{"formula": "β-Li3TaO4", "xc": "HSE06 hybrid DFT", "calculated bandgap [eV]": 6.15, "measured": "smallest direct gap = 4.85 eV (diffuse reflectance)"}
{"formula": "CuInSnSe4", "sg": "#74", "xc": "r2SCAN meta-GGA", "remark": "doubtful: the gap is so narrow that the bands may be crossed or inverted", "calculated bandgap [eV]": 0.13, "measured": "CuInSnSe4 (tetragonal): band gap = 0.71 eV"}
{"formula": "TiZnIn2", "sg": "#123", "xc": "HSE03", "calculated bandgap [eV]": 0.00}
{"formula": "HfNb2N", "sg": "P4/nmm", "xc": "HSE06 hybrid DFT", "calculated bandgap [eV]": 0.00}
{"formula": "ZrO2", "sg": "#62", "xc": "HSE06@PBE", "calculated bandgap [eV]": 6.23, "measured": "ZrO2 (phase not stated): band gap = 5.8 eV (indirect)"}
{"formula": "Ga5Al2Sb7", "sg": "#119", "case": "under uniaxial strain of +1.2% in the [001] direction", "xc": "HSE06 hybrid DFT", "calculated bandgap [eV]": 1.06}
{"formula": "Zr3SiO8", "sg": "#121", "xc": "HSE06 hybrid DFT", "calculated bandgap [eV]": 5.70}
{"formula": "Ti4Co2AgIn4", "sg": "#10", "case": "+1.2% equibiaxial strain in (001)", "xc": "DFT (PBEsol)", "calculated bandgap [eV]": 0.00}
{"formula": "Cs2Cu2HfSe4", "sg": "#21", "xc": "DD-PBE0", "calculated bandgap [eV]": 3.02}
{"formula": "stannite Ag2ZnSiSe4", "sg": "I-42m", "case": "-0.5% biaxial strain in the (001) plane", "xc": "SCAN", "calculated bandgap [eV]": 0.75}
{"formula": "TiSnS4", "sg": "#82", "xc": "B3PW91", "calculated bandgap [eV]": 2.25}
{"formula": "MnAu2Ag6", "sg": "#2", "case": "under uniaxial strain of +1% in the [100] direction", "xc": "HSE06 hybrid DFT", "calculated bandgap [eV]": 0.00}
{"formula": "In7P2As2Sb3", "sg": "#160", "xc": "HSE06 hybrid DFT", "calculated bandgap [eV]": 0.00}
{"formula": "K2HgSiSe4", "sg": "#121", "xc": "r2SCAN meta-GGA", "calculated bandgap [eV]": 2.19}
{"formula": "YMgAl4", "sg": "F-43m", "xc": "HSE12s", "calculated bandgap [eV]": 0.00}
{"formula": "Pb4CdS2Te3", "sg": "#8", "case": "pressure: 4 GPa", "xc": "HSEsol", "calculated bandgap [eV]": 0.67}
{"formula": "BaSiF6", "sg": "#148", "xc": "sX-LDA", "calculated bandgap [eV]": 10.02}
{"formula": "MnPt2Al", "sg": "#65", "case": "+2% equibiaxial strain in (010)", "xc": "HSE06 hybrid DFT", "remark": "not the ground state", "calculated bandgap [eV]": 0.00}
{"formula": "Sn2Ge2Si3", "sg": "#160", "case": "+1.6% equibiaxial strain in (0001)", "xc": "r2SCAN meta-GGA", "calculated bandgap [eV]": 0.00}
{"formula": "NbMo2CrN4", "sg": "P3m1", "case": "P3m1 order with 4% unlike pairs", "xc": "BEEF-vdW", "calculated bandgap [eV]": 0.00}
{"formula": "NbTiPt6", "sg": "P4/mmm", "case": "on the lattice of NbCrPt6", "xc": "MVS", "calculated bandgap [eV]": 0.00}
{"formula": "AgSbSeS", "sg": "#160", "xc": "HSEsol", "calculated bandgap [eV]": 0.44}
{"formula": "ZnGa3", "sg": "#123", "xc": "AM05", "calculated bandgap [eV]": 0.00}
{"formula": "B6P5As", "sg": "#8", "case": "[001], [010] shear strain component = +1.12%", "xc": "HSE06 hybrid DFT", "calculated bandgap [eV]": 1.79}
{"formula": "ordered Ge3Sn0.5Si1.5C3", "sg": "#6", "case": "+1% equibiaxial strain in (001)", "xc": "r2SCAN0", "calculated bandgap [eV]": 1.56}
{"formula": "Mg2Zn4Se5Te", "sg": "#8", "case": "+2% equibiaxial strain in (100), other strain components zero", "xc": "M11", "calculated bandgap [eV]": 6.84}
{"formula": "ordered Rb0.5Li1.5S", "sg": "#12", "xc": "TASK", "calculated bandgap [eV]": 5.38}
{"formula": "KNaMnH6", "sg": "I-4m2", "xc": "HSE06 hybrid DFT", "calculated bandgap [eV]": 4.02}
{"formula": "Cd2Hg3ZnS6", "sg": "#8", "case": "pressure: 2 GPa", "xc": "EV93", "calculated bandgap [eV]": 0.94}
{"formula": "B2 PtTi", "sg": "Pm-3m", "case": "at 16 GPa", "xc": "HSE03", "calculated bandgap [eV]": 0.00}
{"formula": "C34H44", "sg": "#2", "xc": "GW (G0W0 from r2SCAN)", "calculated bandgap [eV]": 3.33}
{"formula": "CTe2", "sg": "R-3c", "case": "at 1 GPa", "xc": "GW (G0W0 from r2SCAN)", "calculated bandgap [eV]": 1.75}